Computed values

## WNi2Al (space group Fm-3m), on the lattice of TiNi2Al
revPBE results
net spin moment: 0.00 μ_B/atom

## Cs2AgInCl6 double perovskite (space group Fm-3m), at 1.5 GPa
GGA-PBE results
volume per atom: 28.7 Å³ per atom
experimental value: Cs2AgInCl6 (Fm-3m) at ambient pressure: volume = 28.68 Å³/atom (213 K, diffraction)

## Sr2CaMoO6 (space group Fm-3m)
r²SCAN results
remark: doubtful
harmonic average of the effective mass of holes over crystal directions: 1.590 m₀

## CeIr3B2 (space group P6/mmm)
GGA-PBE results
remark: doubtful: it includes the strain energy of another functional's geometry
formation enthalpy: -0.64 eV/atom

## Be2Ge (space group Fm-3m), biaxially strained by +1.5% in the (110) plane
GGA-PBEsol results
remark: without LO-TO splitting
highest phonon wavenumber at q = 0 (without LO–TO splitting): 381 cm^-1

## VNbO4 (space group Cmmm), biaxially strained by +1.5% in the (001) plane
GGA-PBE results
density of states N(E) averaged over approximately EF ± 0.2 eV: 0.514 states/eV per atom
electron spin polarization in an energy window around EF: 79.49 %
largest local spin magnetic moment μ_spin: 1.467 μ_B

## lithium indate (space group I41/amd), biaxially strained by +2.4% in the (100) plane
GGA-PBEsol results
elastic strain energy: 4.696 meV atom⁻¹
⟨σ∥⟩ (tension positive): 3.148 GPa

## titanium(III) nitride, [110]–[001] shear strain: +1.8%
PET-OMAD-S (machine-learned potential) results
elastic strain energy: 1.234 meV atom⁻¹
σ_shear: 2.365 GPa

## zinc-blende CdTe (space group F-43m)
LDA results
polycrystalline Poisson's ratio ν (Hill average): 0.382
aggregate compressional wave velocity VP: 3.374 km s⁻¹
polycrystalline shear wave velocity: 1.472 km s⁻¹
Debye temperature ΘD from the average sound velocity: 154.9 K
experimental value: Poisson's ratio = 0.4, longitudinal speed of sound = 3.4 km/s (zincblende, 300 K), transverse speed of sound = 1.7 km/s (zincblende, 300 K), Debye temperature = 162 K

## KLaSn2O6 (space group P4/mmm), biaxially strained by +2% in the (110) plane
HSE03 results
computed min. direct gap: 2.579 eV

## Al2O3 (space group R3m), -1.2% uniaxial strain along [0001]
GLLB-SC results
harmonic average of the effective mass of holes over crystal directions: 0.857 m₀

## Eu3PBi (space group P-6m2)
r²SCAN results
volume per atom: 39.8 Å³ per atom

## GeSi2P4 (space group P21/m), biaxially strained by +1.2% in the (100) plane
PET-OMat-S (machine-learned potential) results
elastic strain energy: 1.814 meV atom⁻¹
⟨σ∥⟩ (tension positive): 1.126 GPa

## orthorhombic dibarium silicate (space group Pnma), biaxially strained by +1.5% in the (010) plane
PBE+D4 results
computed VBM–CBM gap: 4.88 eV

## TiNb (space group I41/amd)
GGA-PBEsol results
lattice parameter a: 6.462 angstrom
c: 6.493 angstrom
density ρ: 6.897 g/cm^3
average nearest-neighbour interatomic distance: 2.803 angstrom

## hafnium(IV) silicate (space group C2/m), using the HfTiO4 cell parameters
GGA-PBE results
remark: without LO-TO splitting
highest phonon wavenumber at q = 0 (without LO–TO splitting): 704 cm^-1
experimental value: unstrained HfSiO4 (I41/amd): highest zone-centre phonon = 1022 cm⁻¹ (powder, Raman spectroscopy)